Calculated properties

Compound  Space group  System  experiment  Functional  Remark  Result
CuAgHgI₄  I-4  -  -  HSE06  -  theoretical E_g 2.11 eV
Sn₁₃C  I-4m2  -  -  PBEsol  -  formation energy per atom 0.26 eV atom⁻¹
SrCoAl₆  P4/mmm  -  -  r2SCAN  -  V/N 18.9 Å3/atom
Mg2MnHf3Ir6  Immm  -  -  HSEsol  -  density of states N(E) averaged over approximately E_F ± 0.4 eV 0.095 states/eV per atom; spin polarisation in the vicinity of the Fermi level 40.46 %; highest spin moment of any atom 4.340 μ_B
CuGaGe  F-43m  -  -  RPA@r²SCAN  -  formation energy per atom 0.05 eV atom⁻¹
InAl₅Sb₆  R3  -  -  r2SCAN  without LO-TO splitting  highest Γ-point phonon frequency 319 1/cm
W₇Ag  C2/m  -  -  SevenNet-0 (machine-learned potential)  -  bulk modulus B 286 GPa
EuSb₂O₄I  P4/mmm  -  -  HSE06  -  highest spin moment of any atom 5.988 μ_B
La₃Tl₃Se₂STe₃  Cm  -  -  r2SCAN  -  total (electronic + ionic) dielectric constant 19.7
Cu₃CdZn₂O₆  P3m1  -  -  PBEsol  doubtful  formation energy per atom -0.83 eV atom⁻¹
Mg₂NH  R-3m  -  -  r2SCAN  -  V/N 12.9 Å3/atom
BeCd3STe3  R3m  -  -  TM  -  m_e* 0.13 m_e
ZnNiH₃  Pm-3m  -  -  HSE06  -  formation energy per atom 0.22 eV atom⁻¹
Ag₂PbSnCl₆  R3  -  -  PET-OMat-S (machine-learned potential)  -  formation energy per atom -1.00 eV atom⁻¹
Rb₂NaIrCl₆  I4/m  -  -  HSE06  doubtful  direction-averaged hole mass m_h (harmonic mean) 2.991 m_e
TiPd₃Si₈  Pm-3m  -  -  SevenNet-0 (machine-learned potential)  -  bulk modulus B 99 GPa
WPtAu  P4/nmm  -  -  HSE06  -  elastic tensor component C33 291.2 GPa; elastic tensor component C44 47.68 GPa; Poisson's ratio (Hill) 0.378; speed of sound (longitudinal, polycrystalline) 3.932 km/s; transverse wave speed c_T in a polycrystalline solid 1.740 km/s; Debye temperature from elastic wave velocities 231.5 K
In₃GaSeS₃  Pm  -  -  HSE06  -  lowest optical phonon frequency at Γ (imaginary shown as negative) 44.39 1/cm
3R-molybdenum diselenide  -  ε = -3% along [11-20], all other strain components zero  MoSe2 (bilayer, P63/mmc): highest zone-centre phonon = 354 cm⁻¹ (few layers, 2 layers, 4 K, near-resonant Raman)  r²SCAN+D3(BJ)  without LO-TO splitting  highest Γ-point phonon frequency 358 1/cm
W2IrPt  Pmmm  -  -  r²SCAN+SOC  -  formation energy per atom -0.23 eV atom⁻¹
cadmium stannate  C2/m  -  -  PBEsol  doubtful  total (electronic + ionic) dielectric constant 14.9
BaPtZn  P6₃/mmc  uniaxial strain ∥ [11-20]: +1%  -  r2SCAN  -  average strain perpendicular to the loading direction -0.407 %
AgCNS  R3m  ε = +1.5% along [1-100], all other strain components zero  -  PBEsol  -  theoretical minimum direct band gap 2.484 eV
Sn₃GeC₂Pb₂  R3m  -  -  HSE06  -  theoretical E_g 0.00 eV